First-principles data

Within GGA-PBEsol, AlSc3N4 (space group No. 123) ([110] axis strained uniaxially by -2.4%) (remark: without LO-TO splitting) is found to have a maximum zone-center phonon frequency (no LO-TO splitting) of 730 cm^-1.
Experiment gives unstrained BaTiO3 (Amm2) a highest zone-centre phonon of 532 cm⁻¹ (Raman scattering). barium titanate (space group No. 38) (+3% (001) biaxial strain, out-of-plane dimension fixed) was studied in GGA-PBEsol (remark: without LO-TO splitting), where its maximum zone-center phonon frequency (no LO-TO splitting) equals 513 cm^-1.
Within rigid-ion Morse (force field), TiSnSrBaO6 (space group No. 47) (remark: without LO-TO splitting) is found to have a maximum zone-center phonon frequency (no LO-TO splitting) of 751 cm^-1.
Within PET-OMat-S (machine-learned potential), Cu3Al (space group P4/mmm) (-4.5% uniaxial strain along [001]) (remark: without LO-TO splitting) is found to have a maximum zone-center phonon frequency (no LO-TO splitting) of 295 cm^-1.
Within SevenNet-0 (machine-learned potential), TiZr2N3 (space group No. 11) (remark: without LO-TO splitting) is found to have a maximum zone-center phonon frequency (no LO-TO splitting) of 517 cm^-1.
Within GGA-PBEsol, NaCuHfN2 (space group P-4m2) (remark: without LO-TO splitting) is found to have a maximum zone-center phonon frequency (no LO-TO splitting) of 518 cm^-1.
Within SevenNet-0 (machine-learned potential), La2MoFeSi2 (space group P-4m2) (remark: without LO-TO splitting) is found to have a maximum zone-center phonon frequency (no LO-TO splitting) of 366 cm^-1.
CdPbSeTe (space group No. 160) was studied in PET-OMat-S (machine-learned potential) (remark: without LO-TO splitting), where its maximum zone-center phonon frequency (no LO-TO splitting) equals 126 cm^-1.
Within SevenNet-l3i5 (machine-learned potential), Al5InSb2As4 (space group No. 25) (remark: without LO-TO splitting) is found to have a maximum zone-center phonon frequency (no LO-TO splitting) of 345 cm^-1.
GaNi6Si2 (space group No. 189) was studied in PET-OMat-S (machine-learned potential) (remark: without LO-TO splitting), where its maximum zone-center phonon frequency (no LO-TO splitting) equals 386 cm^-1.
MgCdSTe (space group No. 160) (+1% equibiaxial strain in (10-10)) was studied in GGA-PBE (remark: without LO-TO splitting), where its maximum zone-center phonon frequency (no LO-TO splitting) equals 255 cm^-1.
W3Ni (space group No. 225) was studied in GGA-PBE (remark: without LO-TO splitting), where its maximum zone-center phonon frequency (no LO-TO splitting) equals 187 cm^-1.
Within r2SCAN meta-GGA, SrGa2 (space group P6/mmm) (remark: without LO-TO splitting) is found to have a maximum zone-center phonon frequency (no LO-TO splitting) of 220 cm^-1.
Cd2SSe (space group No. 115) was studied in PET-OMAD-S (machine-learned potential) (remark: without LO-TO splitting), where its maximum zone-center phonon frequency (no LO-TO splitting) equals 248 cm^-1.
Within PBE+D3(BJ), P-copper tungsten sulfide (+1.5% equibiaxial strain in (001)) (remark: without LO-TO splitting) is found to have a maximum zone-center phonon frequency (no LO-TO splitting) of 448 cm^-1.
SnSi3 (space group No. 156) (in the unit cell of GeSi3) was studied in GGA-PBE (remark: without LO-TO splitting), where its maximum zone-center phonon frequency (no LO-TO splitting) equals 519 cm^-1.